First-principles data

[r2SCAN+rVV10] HfTiO4 [C2/m], (100) surface, 5.1 Å film: VBM depth below vacuum = 6.26 eV
[r²SCAN] Pt4SSe6Te [P3m1], substitutional chlorine impurity at the selenium site (site 3 of 6), site fraction 1/24: DOS near EF (about ±0.4 eV) = 0.267 states/eV per atom
[HSE03] Sn2GeSiO8 [Pm]: calculated width of the largest electronic gap close to EF = 2.737 eV, calculated occupied-unoccupied gap = 2.737 eV
[PBEsol] MnNi2Pd3Ge3 [Amm2]: calculated E_gap = 0.00 eV
[PET-MAD-S 1.6 (machine-learned potential)] AlGa3PBi2Sb [Cm]: speed of sound (shear waves, polycrystal) = 2.244 km s⁻¹, θD from the mean sound velocity = 244.3 K
[PBE+D3(BJ)] wurtzite CdSe [P63mc], neutral Se interstitial, 36-atom cell, Cd-rich (remark: doubtful: it includes the strain energy of another functional's geometry): formation enthalpy = 2.64 eV
[PBE+D3] 6R-CaSi2 (remark: doubtful: it includes the strain energy of another functional's geometry): E_form = -0.40 eV per atom [experiment: formation enthalpy = -151 kJ/mol, or -0.522 eV/atom (C12, 298 K)]
[r2SCAN+D3(BJ)] In8TeSSe6 [Cm], substitutional zinc impurity at the indium site (site 4 of 8), 12.5% Zn-doped: a-axis length = 33.58 angstrom, lattice constant b = 4.048 angstrom, lattice constant c = 6.994 angstrom, average distance from the impurity site to the 4 nearest atoms = 2.497 angstrom, relative change in volume per atom = -3.142 %
[PBE] CoNiSi [F-43m], neutral nickel vacancy defect, calculated in a cell of 24 atoms: DOS near EF (about ±0.4 eV) = 1.068 states/eV per atom, spin polarization P close to the Fermi level = -19.71 %, net magnetic moment of the simulation cell (spin only) = 3.002 Bohr magnetons, maximum spin magnetic moment on a single atom = 0.858 Bohr magnetons
[PBEsol] MgCd2ZnO4 [Pm]: a-axis length = 5.275 angstrom, lattice constant b = 3.409 angstrom, lattice constant c = 6.130 angstrom, angle β between the conventional lattice vectors a and c = 90.04 degrees
[PBEsol] ScInAl2N4 [I-4], substitutional lead impurity at the indium site, -1% biaxial strain in the (001) plane, 1/4 doping: a-axis length = 4.640 angstrom, lattice constant c = 9.302 angstrom, average distance from the impurity site to the 4 nearest atoms = 2.284 angstrom, relative change in volume per atom = 1.137 %
[PBEsol] ScVSi4 [F222], (110) surface, 6.2 Å film: ⟨dNN⟩ = 2.475 angstrom, film thickness t from the outermost nuclear positions = 5.394 angstrom, shortest interatomic distance = 2.419 angstrom
[PBE] beta-TaNO [P2_1/c], (001)-oriented surface, 10.3 Å thin film: calculated Eg (direct) = 1.865 eV [experiment: bulk TaNO (P21/c): smallest direct gap = 2.67 eV (powder, optical)]
[PBEsol] HfNiSi2 [Pmn2_1], substitutional palladium impurity at the nickel site, 12.5% Pd-doped: DOS near EF (about ±0.4 eV) = 0.311 states/eV per atom
[MACE-MPA-0 (machine-learned potential)] In2GaAlO6 [R3], neutral aluminum vacancy defect, 40-site supercell, all Δμ = 0 relative to the elemental phases: formation enthalpy = 10.31 eV
[revPBE+D3(BJ)] In [P6_3/mmc], (10-10)-oriented surface, 14.5 Å thin film: surface energy per unit area = 0.66 J m⁻² [experiment: In (phase not stated): mean surface energy = 0.674 J/m² (high temperature, printed temperature unit doubtful)]